Calculated properties

With r²SCAN, we obtain for HfTi3Se5O3 [Pmm2] (external pressure of 6 GPa) a density of states within about 0.4 eV of the Fermi energy of 0.194 states/eV per atom.
With PBEsol+D3, we obtain for MgAg6Cl8 [Fm-3m] an electron effective mass m* of 0.28 m_e.
Calculations on RhCo3 [P-6m2] with SCAN yield a magnetic moment per atom of 1.53 μ_B/atom.
Calculations on B1 strontium sulfide with PET-MAD-S 1.6 (machine-learned potential) yield an average volume per atom of 27.7 A^3/atom. When it is measured, the volume is 27.27 Å³/atom (diffraction).